Simulation summary

Task: estimate the Stillinger-Weber (force field) result for rhombohedral Zn$_2$HgCd$_2$S$_5$ (space group R3m, rhombohedral).
Answer: average volume per atom 22.7 Å3/atom

Q: What does DFT (PBE) give for monoclinic Nb$_2$Hf$_4$C$_3$N$_3$ (space group Pm, monoclinic)?
A: The average volume per atom is 11.8 Å3/atom.

Q: What does DFT (PBE) give for orthorhombic Sn$_2$SiGeO$_8$ (space group Cmmm, orthorhombic)?
A: The average volume per atom is 10.7 Å3/atom.

In experiments on Sb2SeTe2 (R-3m), the volume is 30.32 Å³/atom (302 K, diffraction).
Task: estimate the rVV10 result for tetradymite-type Sb2SeTe2 (space group R-3m).
Answer: average volume per atom 32.2 Å3/atom

Q: What does DFT (PBEsol) give for Ba3CaZr4O12 (space group P-42m)?
A: The average volume per atom is 14.2 Å3/atom.

Q: What does Stillinger-Weber (force field) give for HgZnS2 (space group P3m1)?
A: The average volume per atom is 22.3 Å3/atom.

Q: What does PET-OMat-S (machine-learned potential) give for monoclinic BiSbSeTe$_2$ (space group Cm, monoclinic)?
A: The average volume per atom is 34.5 Å3/atom.

Task: estimate the DFT (PBEsol) result for Cu3Ir (space group Pm-3m).
Answer: average volume per atom 12.1 Å3/atom

Measurements on PtLi2 (P6/mmm) find a volume of 13.46 Å³/atom (diffraction).
Q: What does DFT (PBEsol) give for hexagonal PtLi$_2$ (space group P6/mmm, hexagonal)?
A: The average volume per atom is 13.1 Å3/atom.

Task: estimate the PET-OMat-S+D3(BJ) (machine-learned potential) result for monoclinic ZrHf$_2$S$_5$Se (space group Cm, monoclinic).
Answer: average volume per atom 22.1 Å3/atom

Q: What does DFT (PBE) give for In3Al3AsPSb4 (space group Cm)?
A: The average volume per atom is 30.3 Å3/atom.

Task: estimate the GFN1-xTB (tight binding) result for orthorhombic Ga$_2$AlP$_3$ (space group Cmc2$_1$, orthorhombic).
Answer: average volume per atom 22.1 Å3/atom